Simulation summary

formula & space group & case & method & calculated bandgap energy [eV] & lab value \\
\hline
MgMn3Te4 & P4/nmm, tetragonal & - & r²SCAN+rVV10 & 0.35 & - \\
Ca5Fe6O14 & Cm, monoclinic & - & HSE06 & 3.98 & - \\
Ir2AgZn6Al & R-3m & - & HSE06 & 0.00 & - \\
TaO2 & Immm, orthorhombic & - & r²SCAN+rVV10 & 1.14 & TaO2 (P42/mnm): band gap = 0.3 eV (film, spectroscopic ellipsometry) \\
AuAl3S5 & P21/m & no spin & r²SCAN+rVV10 & 1.58 & - \\
CaCu3CoGe2TaO12 & P-1 & - & HSE06 & 3.32 & - \\
Ca2Fe2TaN5 & P1, triclinic & - & r2SCAN & 1.07 & - \\
NaCaCuCl4 & P4122, tetragonal & - & r2SCAN & 2.49 & - \\